First-principles data

In the lab, bulk GaAs (F-43m) shows a band gap of 1.42 eV (300 K, bulk).
Task: estimate the WC+SOC result for a (110)-oriented zinc-blende gallium arsenide surface [F-43m] (8.1 Å thick film).
Answer: calculated band gap Eg 1.01 eV

Experiment gives bulk SnS2 (4-layer polytype, P63mc) a band gap of 2.22 eV (optical absorption).
Task: estimate the HSE06@PBE result for a 2D sheet of 4H-tin disulfide (2 monolayers).
Answer: calculated band gap Eg 2.23 eV

Task: estimate the LDA result for a (11-20)-oriented YScAlN3 surface [P3m1] (9.5 Å thick film).
Answer: calculated band gap Eg 0.86 eV

Q: What does PBEsol give for a (111)-oriented film of Sc3Al (≈10 Å thick, Sc → Mg substitution at the outermost Sc sites)?
A: The calculated band gap Eg is 0.00 eV.

Task: estimate the HSE06@PBE result for a 2D sheet of ordered InSe0.5S0.5 [R3m] (4 monolayers).
Answer: calculated band gap Eg 1.35 eV

Q: What does HSEsol give for a 2D sheet of Si4Ge2As3P3?
A: The calculated band gap Eg is 2.33 eV.

Measurements on bulk CrSb2 (Pnnm) find a band gap of 0.1 eV (single crystal, activated resistivity).
Task: estimate the r2SCAN result for a (010)-oriented marcasite-type chromium diantimonide surface (10.3 Å thick film) (remark: not the ground state).
Answer: calculated band gap Eg 0.00 eV

As measured, bulk NaSbO3 (ilmenite, R-3) has a band gap of 3.6 eV.
Task: estimate the PBE0@PBE result for a (10-11)-oriented ilmenite sodium antimonate surface [R-3] (13.5 Å thick film).
Answer: calculated band gap Eg 4.22 eV

Experimentally, bulk Al2Cu (Al2Cu type, I4/mcm) has a band gap of 0 eV (a metal, no gap).
Task: estimate the PBE result for a (110)-oriented fluorite-type Al2Cu surface (8.2 Å thick film).
Answer: calculated band gap Eg 0.00 eV

Q: What does HSE06@PBE give for ordered Ba0.5Sr0.5HfO3 [Cmmm]?
A: The calculated band gap Eg is 5.41 eV.

Experimentally, bulk In2O3 (corundum (α), R-3c) has an optical gap of 3.7 eV.
Task: estimate the PBE+D3(BJ) result for the (0001) surface of corundum-type In2O3 [R-3c] (9.8 Å film).
Answer: calculated band gap Eg 1.31 eV

Task: estimate the HSE06 result for ordered PbS0.75Se0.25 [R-3m].
Answer: calculated band gap Eg 0.73 eV

Experimentally, bulk TiO2 (phase not stated) has a band gap of 3.2 eV.
Task: estimate the PBE result for the (010) surface of TiO2 [Pnma] (9.4 Å film).
Answer: calculated band gap Eg 2.94 eV

Q: What does LDA give for a (110)-oriented lithium vanadium oxyfluoride surface [C2/m] (7.9 Å thick film)?
A: The calculated band gap Eg is 0.44 eV.

Q: What does revPBE give for MnP-type iridium monosilicide [Pnma]?
A: The calculated band gap Eg is 0.00 eV.

Q: What does PBE give for GeSc2Se2Te2 [Imm2]?
A: The calculated band gap Eg is 0.19 eV.

Q: What does BLYP give for GaAl5 [C2/m]?
A: The calculated band gap Eg is 0.00 eV.

Task: estimate the PBE0@PBE result for a sheet of Hf2ZrSe6 [P-31m] (3 layers).
Answer: calculated band gap Eg 1.76 eV

Q: What does GW (G₀W₀@PBE) give for cubic CsPbBr3 [Pm-3m]?
A: The calculated band gap Eg is 2.72 eV.

Measurements on bulk CdSnAs2 (chalcopyrite, I-42d) find a band gap of 0.26 eV.
Q: What does SCAN give for a (110)-oriented chalcopyrite cadmium tin arsenide surface (8.6 Å thick film)?
A: The calculated band gap Eg is 0.78 eV.

Q: What does PBEsol give for the (001) surface of Pd2Ni3 [C2/m] (10.9 Å film)?
A: The calculated band gap Eg is 0.00 eV.

Task: estimate the HSE06@PBE result for a (100)-oriented BiSbSe3 surface [Pnma] (5.8 Å thick film).
Answer: calculated band gap Eg 1.39 eV

Q: What does LDA give for the (100) surface of NiSb2 [Pnnm] (13.1 Å film)?
A: The calculated band gap Eg is 0.00 eV.

Q: What does LDA give for MoSeTe [P-3m1]?
A: The calculated band gap Eg is 0.29 eV.